| formula | space group | case | functional | remark | result | observed |
|---|---|---|---|---|---|---|
| TaNb5W4Al2 | I4mm, no. 107 | - | DFT-r2SCAN | - | density of states within about 0.4 eV of the Fermi level 0.557 states/eV per atom | - |
| In6WO12 | R-3 | +1.5% biaxial strain in the (11-20) plane | DFT-PBEsol | - | theoretical band gap 1.9 eV | - |
| U2Fe3Sn | P63/mmc, no. 194 | - | DFT-r2SCAN | doubtful | net moment 0.3 μB/atom | - |
| Ti2Sn | P63/mmc | -1.2% biaxial strain in the (10-10) plane | DFT-r2SCAN | - | volume 18 Å³/atom | unstrained Ti2Sn (P63/mmc): volume = 17.81 Å³/atom (diffraction) |
| Sb3S4 | P63/m, no. 176 | - | DFT-r2SCAN | - | density of states within about 0.4 eV of the Fermi level 0.381 states/eV per atom | - |
| InGaS3 | P61, no. 169 | P = 3 GPa | M08-SO | - | theoretical smallest direct gap 5.258 eV | InGaS3 (P61) at ambient pressure: band gap = 2.73 eV (imaging spectroscopic ellipsometry) |
| In4Al2P5As | P3m1 | +1.6% biaxial strain in the (0001) plane | PET-OMAD-S (machine-learned potential) | - | volume 25 Å³/atom | - |
| MgCd4S3Se2 | R3m | - | SCAN+rVV10 | - | theoretical band gap 1.2 eV | - |
| Pd3In2Sn3 | R-3m, no. 166 | - | PET-OMAD-S (machine-learned potential) | - | energy of formation -0.2 eV/atom | - |
| MoCo4Ga3 | I4/mmm | - | WC | doubtful: it includes the strain energy of another functional's geometry | energy of formation -0.2 eV/atom | - |
| BaIrAlO6 | P-31c, no. 163 | - | SevenNet-0 (machine-learned potential) | - | energy of formation -1.8 eV/atom | - |
| RuPtAgAl | F-43m | - | DFT-r2SCAN | doubtful | elastic constant C11 145.9 GPa; elastic constant C12 176.4 GPa; elastic constant C44 77.31 GPa | - |
| Hf4TiMo | Amm2, no. 38 | P = 4 GPa | DFT (LDA) | - | density of states within about 0.2 eV of the Fermi level 1.251 states/eV per atom | - |
| Hg2GeSiP4 | I-4 | - | SCAN+rVV10 | - | mean electron mass 0.08 m_e | - |
| Ti2ZrRuN4 | P-6m2, no. 187 | P = 3 GPa | WC | - | density of states within about 0.2 eV of the Fermi level 0.668 states/eV per atom | - |
| Ni3Sn | Fm-3m, no. 225 | - | DFT-PBEsol | - | lattice constant a 5.848 Å; density 9.790 g/cm³; mean distance to the nearest neighbour 2.532 Å | a = 5.98 Å (Fe3Al type (D0_3)) |
| C10H2CuF12O4 | P-1 | at 4 GPa | HSE06+D3(BJ) | - | largest spin moment on one atom 0.717 μB | - |
| BaTiTe3 | P3m1 | - | DFT-PBEsol | doubtful: the gap is so narrow that the bands may be inverted | hole mass (harmonic mean over directions) 0.801 m_e | - |
| Mg3Y2CuAu | C2 | C2 order | SevenNet-l3i5 (machine-learned potential) | - | shear modulus (Hill average) 15.57 GPa; Young's modulus (Hill average) 41.91 GPa; highest zone-centre vibration of the computed cell 232.1 cm⁻¹; energy relative to the Amm2 order 2.964 meV/atom; Poisson's ratio (Hill average) 0.345; longitudinal speed of sound in a polycrystal 3.582 km/s | - |
| TaAg2Al5 | I4/mmm, no. 139 | - | PET-OMat-S (machine-learned potential) | - | shear modulus (Hill average) 41.75 GPa; Young's modulus (Hill average) 109.6 GPa; elastic constant C11 160.9 GPa; elastic constant C12 89.11 GPa; elastic constant C13 70.45 GPa; elastic constant C33 116.3 GPa | - |
| PbSn2HgSe4 | Imma, no. 74 | Imma-type order, 62% pairs of dissimilar atoms | DFT-HSE06 | doubtful: it includes the strain energy of another functional's geometry | energy relative to the P2/m order -0.168 meV/atom | - |
| Zr4GeCdC2 | P-6m2, no. 187 | - | DFT-HSE06 | - | density of states within about 0.2 eV of the Fermi level 0.258 states/eV per atom | - |
| Co3RuNi4Si4 | P-1 | +2% biaxial strain in the (100) plane | DFT-r2SCAN | - | lattice constant a 6.263 Å; lattice constant b 6.411 Å; lattice constant c 8.028 Å; density 7.765 g/cm³; mean distance to the nearest neighbour 2.284 Å; shortest distance from Si to its first shell of neighbours 2.231 Å | - |
| Ta2Ti2BiSb | I4mm | - | PBEsol+DMFT | - | largest lasting moment of a d shell in the paramagnet 0.124 μB; largest instantaneous moment of a d shell 1.595 μB; mass enhancement of the quasiparticles 1.107 | - |